DFT results

formula	symmetry	system	theory	remark	volume [Å³ per atom]	observed
orthorhombic Ca₄NAsTe	#63	-	LDA	-	23.4	-
La2PdGe	Amm2	-	r²SCAN	-	26.8	-
hexagonal Cu₂Li₂SeTe	#187	-	GGA-PBEsol	-	17.9	-
monoclinic As₂SSe₂	#12	-	rVV10	-	23.2	-
tetragonal PbBeSb₂	#122	-	HSE	-	29.0	-
4H-SiC	-	-1% (112̄0) biaxial strain	r²SCAN	-	10.2	unstrained SiC (R3m): volume = 10.33 Å³/atom (diffraction)
Rb2Zn2OS2	C2/m	-	GAM	-	23.4	-
Y6InBiO2	Fm-3m	-	GGA-PBEsol	-	21.2	-
orthorhombic Al₂PtNi₂Ca	#65	-	HSE	-	15.8	-
stannite-type HgCu₂GeS₄	-	-	r²SCAN	-	19.9	volume = 19.84 Å³/atom (diffraction)
orthorhombic InAgSTe	#24	-	r²SCAN	-	28.9	-
monoclinic AlPt₂Ni₂	#12	-	EAM (force field)	-	13.2	-
monoclinic HfNi	#11	-	SevenNet-l3i5 (machine-learned potential)	doubtful	16.2	-
monoclinic Zn₃MgS₂Te₂	#5	-	r²SCAN	-	24.7	-
tetragonal Pd₂LaMgGe	#119	-	r²SCAN	-	20.4	-
V2RhSi2	P4/mbm	-	optB88-vdW	-	13.4	-